Simulation summary

Q: What does optB88-vdW give for tetragonal O2PbSn (space group P4mm)?
A: The volume is 21 Å³ per atom.

Q: What does MACE-MPA-0 (machine-learned potential) give for tetragonal O6OsSr2Zr (space group P4/mmm)?
A: The bulk modulus is 159 GPa.

Q: What does GW (G0W0 from PBE) give for CsCl-type BrK (at 4 GPa)?
A: The theoretical band gap is 7.1 eV.
In experiments on BrK (Fm-3m) at ambient pressure, the band gap is 7.4 eV.

Task: estimate the AM05 result for cubic NiSe (space group F-43m).
Answer: density of states within about 0.2 eV of the Fermi level 1.028 states/eV per atom and mean Fermi velocity 5.187 10⁵ m/s

Task: estimate the GGA-PBE result for Mg2SnGeO6 (space group R3).
Answer: energy of formation -2.1 eV per atom

Task: estimate the GGA-PBE result for orthorhombic FeMn3NiPd3 (space group Imm2) (remark: not the ground state).
Answer: net moment 2.0 μB per atom

Task: estimate the GGA-PBE result for V3Co2NiSi3 (space group P3m1).
Answer: energy of formation -0.3 eV per atom

Q: What does GGA-PBEsol give for ZnO (space group P42/mnm) (at 4.5 GPa)?
A: The theoretical smallest direct gap is 0.747 eV.
Experiment gives ZnO (P63mc) at ambient pressure a band gap of 3.37 eV (powder, 10 K, photoluminescence).

Q: What does SCAN give for simple cubic Ge?
A: The density of states within about 0.4 eV of the Fermi level is 0.448 states/eV per atom.

Q: What does MACE-MPA-0 (machine-learned potential) give for Heusler Co2SnZr (space group Fm-3m)?
A: The energy of formation is -0.4 eV per atom.

Q: What does optB88-vdW give for Bi (space group P4/nmm) (at 2 GPa)?
A: The volume is 34 Å³ per atom.
Experiment gives Bi (R-3m) at ambient pressure a volume of 34.99 Å³/atom (4 K, diffraction).

Task: estimate the SevenNet-0 (machine-learned potential) result for rhombohedral BiKO3 (space group R-3c).
Answer: lowest optical phonon at the zone centre (negative if imaginary) -59.55 cm⁻¹

Task: estimate the GGA-PBE result for cubic O6SnSr2Zr (space group Fm-3m).
Answer: energy of formation -2.8 eV per atom

Q: What does DFT-LDA give for monoclinic Hf2O12Si2SnZr (space group C2) (-3% uniaxial strain along [010], other dimensions held)?
A: The theoretical smallest direct gap is 3.935 eV.

Q: What does GGA-PBEsol give for tetragonal GeSbScSe4 (space group I-4m2) (+2.4% uniaxial strain along [001], other dimensions held)?
A: The energy relative to the unstrained cell is 5.147 meV/atom and the uniaxial stress, positive in tension is 2.723 GPa.

Q: What does GGA-PBE give for ZrCr4N5 (space group R-3m)?
A: The volume is 10 Å³ per atom.

Task: estimate the PBE0@PBE result for tetragonal Al2KNaTe4 (space group I422) (-1.5% uniaxial strain along [001]).
Answer: theoretical band gap 2.9 eV

Q: What does GGA-PBEsol give for rhombohedral BrK4P (space group R-3m)?
A: The lowest optical phonon at the zone centre (negative if imaginary) is 47.82 cm⁻¹.

Task: estimate the MACE-MPA-0 (machine-learned potential) result for tetragonal BaTiO3 (space group P4mm) (+1% uniaxial strain along [001]) (remark: without LO-TO splitting).
Answer: top optical phonon 568 cm⁻¹
As measured, unstrained BaTiO3 (P4mm) has a highest zone-centre phonon of 519 cm⁻¹ (polycrystal, Raman).

Q: What does GGA-PBE give for trigonal CPtSiSn (space group P3m1) (at 12 GPa)?
A: The lattice constant a is 3.184 Å, the lattice constant c is 13.90 Å, the density is 9.631 g/cm³ and the mean distance to the nearest neighbour is 2.102 Å.

Q: What does PBE+D3(BJ) give for orthorhombic BaCl2 (space group Pnma)?
A: The bulk modulus is 33 GPa.
Experimentally, it has a bulk modulus of 47.2 GPa.

Task: estimate the PET-OMAD-S+D3(BJ) (machine-learned potential) result for rhombohedral Cd5S3Se2 (space group R3m) (+2% biaxial strain in the (0001) plane) (remark: without LO-TO splitting).
Answer: top optical phonon 293 cm⁻¹

Task: estimate the GGA-PBEsol result for orthorhombic AlMo (space group Cmmm).
Answer: volume 15 Å³ per atom

Task: estimate the GGA-PBE result for rhombohedral AsPSb2 (space group R3m).
Answer: volume 29 Å³ per atom

Task: estimate the SevenNet-l3i5 (machine-learned potential) result for Cs2TiBr3I3 (space group R3m).
Answer: shear modulus (Hill average) 3.00 GPa, Young's modulus (Hill average) 7.92 GPa, elastic constant C11 10.91 GPa, elastic constant C12 5.14 GPa, elastic constant C13 5.34 GPa and elastic constant C33 13.85 GPa

Q: What does MS2 give for monoclinic Ge3Pt7Si5Ti (space group Pm) (remark: doubtful: it includes the strain energy of another functional's geometry)?
A: The energy of formation is -0.5 eV per atom.

Q: What does GGA-PBEsol give for monoclinic AgAu2La3O6 (space group C2/m)?
A: The energy of formation is -2.2 eV per atom.

Q: What does DFT-LDA give for trigonal Mg3S2Se (space group P-3m1) (+2% biaxial strain in the (11-20) plane, other dimensions held)?
A: The static permittivity is 18.

Task: estimate the rSCAN result for Ta2AsP (space group Imm2) (-3% biaxial strain in the (001) plane).
Answer: theoretical band gap 0.0 eV

Q: What does rigid-ion Morse (force field) give for geikielite (MgTiO3) (space group R-3)?
A: The volume is 11 Å³ per atom.
In the lab, MgTiO3 (R-3) shows a volume of 10.25 Å³/atom (diffraction).

Q: What does AM05 give for tetragonal O4TaY (space group P-4m2) (remark: doubtful)?
A: The mean electron mass is 0.65 electron masses.

Task: estimate the GGA-PBEsol result for orthorhombic NbSi4V2Zr (space group Pmm2).
Answer: density of states within about 0.2 eV of the Fermi level 0.701 states/eV per atom